First-principles data

HP-Bi2O3 (space group P31c) by r2SCAN+rVV10 -> shear modulus 38 GPa, Young's modulus 91 GPa [observed: Bi2O3 (β (tetragonal)): Young's modulus 90 GPa (490 nm film on fused quartz, (021) oriented, nanoindentation)]
4H-strontium manganite (space group P6₃/mmc), double counting: following, bands: pbesol, kelvin: 600 by PBEsol+DMFT at 600 K with no U on the anions, paramagnetic -> paramagnet's gap by DMFT 1.35 eV, paramagnet's largest lasting local moment along one axis by DMFT 2.73 μB, largest instantaneous local moment along one axis by DMFT 2.99 μB [observed: SrMnO3 (4H hexagonal perovskite, P63/mmc): band gap 2.5 eV (film, UV-Vis transmission)]
GaGeAs (space group Imm2) by r2SCAN+rVV10 -> shear modulus 49 GPa, Young's modulus 120 GPa
Sr₂P₄O₁₂·6H₂O (space group P1̄), (010)-oriented surface by r2SCAN+rVV10 -> surface energy 0.38 J/m²
gamma-tricalcium phosphate by DFT-r2SCAN -> volume 11.4 Å³ per atom [observed: volume 11.42 Å³/atom (diffraction)]
titanium nickel oxide (Ti₃NiO) (space group Cmcm), (011)-oriented surface, no spin by DFT-PBEsol -> surface energy 2.36 J/m²
Zr2Fe3Al (space group P63/mmc) by r2SCAN+DMFT at 600 K with a fixed double counting -> magnetic ions' share of the states at the poorer edge of the gap by DMFT, taken as 0 if there is no gap or a wide band sets it 0.00 %, mean lasting moment of the Fe atoms by DMFT 0.99 μB
SrSi6N8 (space group Imm2) by DFT-HSE06 -> calculated band gap 4.45 eV [observed: band gap 3.6 eV (powder, diffuse reflectance edge)]
calcium niobium oxide (CaNbO₄) (space group P1̄) by HSEsol -> calculated least direct gap 4.82 eV, density 3.96 g/cm³
CaCrO₅P (space group C2/c) by r2SCAN+U -> calculated least direct gap 2.33 eV
InF3 (space group R-3c) by the RPA on formation and cohesion (on r2SCAN's orbitals) -> cohesive energy by the RPA 3.85 eV per atom [observed: cohesive energy 4.31 eV per atom (heats of formation)]
InAg₂BSe₄ (space group P1), no spin by r2SCAN+rVV10 -> energy of formation -0.31 eV per atom
Ti-Ga compound Ti₂Ga (space group P6₃/mmc) by DFT-r2SCAN -> shear modulus 71 GPa, Young's modulus 178 GPa
Na₃B₂H₈ (space group R3̄m) by DFT-r2SCAN -> energy of formation -0.32 eV per atom
AsS2 (space group P21) by diffusion Monte Carlo on cohesion (with LDA's fixed nodes, against r2SCAN+rVV10) -> correction by diffusion Monte Carlo to the cohesive energy -0.23 eV per atom
Sc-Au-Al compound Sc₄AuAl₃ (space group P4/mmm) by DFT-r2SCAN -> energy of formation -0.56 eV per atom